At the r2SCAN level, Co2 Mg1 Mn1 in P4/mmm, tetragonal (-1.5% biaxial strain in the (001) plane) shows a volume of 12.3 Å3/atom. According to r2SCAN, α-NaFeO2-type SrHfN2 (-1% biaxial strain in the (0001) plane) has a strain energy per atom of 3.767 meV atom⁻¹ and an avg. in-plane stress (+ = tension) of -4.180 GPa. According to LDA, As1 Zr1 in P63mc, hexagonal has a heat of formation of -0.36 eV per atom. At the PBEsol level, Al1 Cu2 Rh1 in P4/mmm, tetragonal shows a c-axis Drude plasma frequency of 3.501 eV, an orientationally averaged ρλ figure of merit of 13.07 10⁻¹⁶ Ω m², a resistivity–mean free path product in the basal plane of 10.39 10⁻¹⁶ Ω m², a (ρλ)_c of 27.08 10⁻¹⁶ Ω m², an isotropic Poisson ratio (VRH) of 0.311 and a polycrystalline longitudinal sound velocity of 5.832 km s⁻¹. At the BLYP level, Ca1 Zn1 in Pm-3m, cubic shows a volume of 25.4 Å3/atom. At the r2SCAN level, Rb2CaCl2I2 in I4/mmm (+2% biaxial strain in the (001) plane) shows a (001) out-of-plane strain of -0.833 %. According to LDA, CsCl-type PdIn (+2% biaxial strain in the (111) plane) has a lowest Γ-point phonon frequency excluding acoustic modes (imaginary reported as negative) of 126.9 cm⁻¹. According to HSE06, Eu2Co4AsP3 in Amm2 (remark: doubtful) has an electronic density of states near the Fermi level (within about 0.2 eV) of 0.294 states/eV per atom. According to HSE06, Ca2 Cd2 Te5 Zn1 in R3m, rhombohedral has a density of 4.472 g/cc, a nearest-neighbor distance averaged over all atoms of 2.831 Å, a cell length a of 4.681 Å, a cell parameter along the c axis of 59.20 Å and a mean distance d_avg of the 4 nearest atoms from the Ca site of 3.020 Å. At the PBEsol level, Ag1 As1 Cs2 in Cmcm, orthorhombic (+4.5% biaxial strain in the (001) plane) shows a volume of 36.9 Å3/atom. At the PET-MAD-S 1.6 (machine-learned potential) level, Ba2MgBi2 in Cmc21 shows an incompressibility of 24 GPa. According to PBEsol, W2Cu3Zn in P4/mmm (remark: doubtful: two programs disagree under PBEsol) has an orientationally averaged ρλ figure of merit of 8.622 10⁻¹⁶ Ω m² and a (ρλ)_c of 15.90 10⁻¹⁶ Ω m². At the r2SCAN level, Cu3PSe4 in P-43m (+0.5% biaxial strain in the (001) plane) shows a calculated energy gap of 0.00 eV. Measurements on unstrained Cu3PSe4 (Pmn21) find a band gap of 1.4 eV (powder, 295 K, diffuse reflectance). According to HISS, NbSn in P213 has a volume of 19.7 Å3/atom. At the LC-ωPBE level, Cd1 Cu2 Ge1 S3 Se1 in Cm, monoclinic shows a calculated minimum direct energy gap of 6.217 eV. According to LDA (VWN), Mo1 Rh1 Ta6 in Cmmm, orthorhombic has an electronic density of states near the Fermi level (within about 0.2 eV) of 0.677 states/eV per atom.